Calculated properties

crystal & space group & system & theory & remark & result & experiment \\
\hline
Co5Al2 & R-3m & - & DFT-LDA & - & density of states within about 0.2 eV of the Fermi level 1.387 states/eV per atom; spin polarisation near the Fermi level -71.33 %; largest spin moment on one atom 1.535 μB & - \\
cubic Ag₃SbO₄ & P4̄3n & - & r2SCAN meta-GGA & - & density of states within about 0.4 eV of the Fermi level 0.381 states/eV per atom; highest zone-centre vibration of the computed cell 675.6 cm⁻¹ & - \\
GeO2 & Cmc21 & - & DFT-LDA & - & calculated band gap 3.24 eV & GeO2 (rutile, P42/mnm): band gap = 4.68 eV (10 K, optical absorption) \\
rhombohedral BaGa & R3̄m & -3% uniaxial strain along [11-20] & HISS & - & energy relative to the unstrained cell 6.383 meV/atom; uniaxial stress, positive in tension -1.988 GPa & - \\
Ba3HfTi2O9 & P-3m1 & - & vdW-DF-cx & - & hole mass (harmonic mean over directions) 1.145 m_e & - \\
Heusler Co₂FeSi & - & +0.75% biaxial strain in the (001) plane & r2SCAN meta-GGA & - & lowest optical phonon at the zone centre (negative if imaginary) 259.5 cm⁻¹ & - \\
Pd3PtPb4 & Pm & - & r2SCAN meta-GGA & - & calculated band gap 0.00 eV & - \\
tetragonal perovskite PbTiO₃ & - & -1% biaxial strain in the (110) plane & GGA-PBEsol & - & energy relative to the unstrained cell 1.550 meV/atom; mean in-plane stress, positive in tension -1.984 GPa & - \\
Sc2PtPd & P4/mmm & - & SCAN & - & formation energy -1.26 eV/atom & - \\
cubic CaYPdAg & F4̄3m & - & HSE06 hybrid DFT & - & density of states within about 0.2 eV of the Fermi level 0.553 states/eV per atom; mean Fermi velocity 7.240 10⁵ m/s; shear modulus (Hill average) 23.70 GPa; Young's modulus (Hill average) 62.95 GPa; elastic constant C11 94.68 GPa; elastic constant C12 44.26 GPa & - \\
orthorhombic HfSnGe₂O₈ & Pmmm & - & DD-RSH-CAM & - & calculated band gap 4.67 eV & - \\
In & I4/mmm & -1.5% biaxial strain in the (100) plane & r2SCAN meta-GGA & doubtful & energy relative to the unstrained cell 3.006 meV/atom & - \\
orthorhombic MgCdZn₃Te₅ & Imm2 & - & DFT-LDA & - & formation energy -0.46 eV/atom & - \\
sphalerite ZnTe & - & +2.4% uniaxial strain along [001] & r2SCAN meta-GGA & - & calculated smallest direct gap 1.712 eV & unstrained ZnTe (F-43m): band gap = 2.26 eV \\
YClBr2 & C2/m & +2.25% biaxial strain in the (001) plane & PET-MAD-S 1.6+D3(BJ) (machine-learned potential) & without LO-TO splitting & highest zone-center phonon 259 cm-1 & - \\
VWCN & P3m1 & -0.8% uniaxial strain along [11-20] & HSE06 hybrid DFT & - & density of states within about 0.2 eV of the Fermi level 0.083 states/eV per atom & - \\
trigonal Zn₃N₂ & P3̄m1 & - & optB88-vdW & - & volume 11.2 Å³/atom & - \\
monoclinic Ta₂GeSi₃ & Cm & - & r2SCAN+SOC & - & volume 14.9 Å³/atom & - \\
tetragonal CaGeN & P4/nmm & +2% uniaxial strain along [001] & r2SCAN meta-GGA & - & lattice constant a 3.631 Å; lattice constant c 7.312 Å; density 4.366 g/cm³; mean distance to the nearest neighbour 2.044 Å; shortest distance from N to its first shell of neighbours 1.848 Å; longest distance from N to its first shell of neighbours 1.848 Å & - \\
orthorhombic Cs₂PdBr₃Cl & Amm2 & - & AM05 & - & volume 40.9 Å³/atom & - \\
tetragonal ZrAgAl₂ & P4/mmm & - & r2SCAN meta-GGA & - & density 5.954 g/cm³; mean distance to the nearest neighbour 2.898 Å; lattice constant a 4.209 Å; lattice constant c 3.983 Å; mean distance from the Ag site to its 12 nearest neighbours 2.924 Å & - \\
trigonal SrCoO₆I & P312 & - & r2SCAN meta-GGA & - & formation energy -1.44 eV/atom & - \\
tetragonal HgZn₄Te₅ & I4̄m2 & - & GGA-PBEsol & - & electron effective mass 0.06 m_e & - \\
TiNbZn4 & F-43m & - & MACE-MPA-0 (machine-learned potential) & - & volume 15.3 Å³/atom & - \\